Computed values

magnesium vanadium oxide MgV7O12 in P1, #1; PBE+U; magnetic moment per atom: 0.15 μB per atom
OsSi in Pm-3m; MACE-MPA-0 (machine-learned potential) (remark: without LO-TO splitting); top zone-centre optical mode: 199 cm^-1
TiO2 in P3221, -0.8% biaxial strain in the (0001) plane; GFN1-xTB (tight binding); V/N: 16.9 Å3/atom; vs observed: unstrained TiO2 (P42/mnm): volume = 10.39 Å³/atom (diffraction)
yttrium scandium aluminum nitride Y2Sc3Al2N7 in R3m, #160; PET-OMAD-S+D3(BJ) (machine-learned potential); V/N: 10.9 Å3/atom
yttrium scandium indium nitride YSc2InN4 in I4/mmm, #139, -0.8% [110] uniaxial strain; PBE; elastic strain energy: 0.794 meV per atom; uniaxial tensile stress (negative in compression): -2.356 GPa
alpha-LiGaO2 in R-3m, -1.5% uniaxial strain along [0001]; PBE+D3(BJ); V/N: 8.9 Å3/atom; vs observed: unstrained LiGaO2 (Pna21): volume = 10.75 Å³/atom (diffraction)
Sn2SbBr in P-6m2, #187, in the Sn2SbCl lattice; PET-OMAD-S (machine-learned potential); bulk elastic modulus: 47 GPa
yttrium boride YB6 in Pm-3m, #221; PET-OMat-S (machine-learned potential); V/N: 9.8 Å3/atom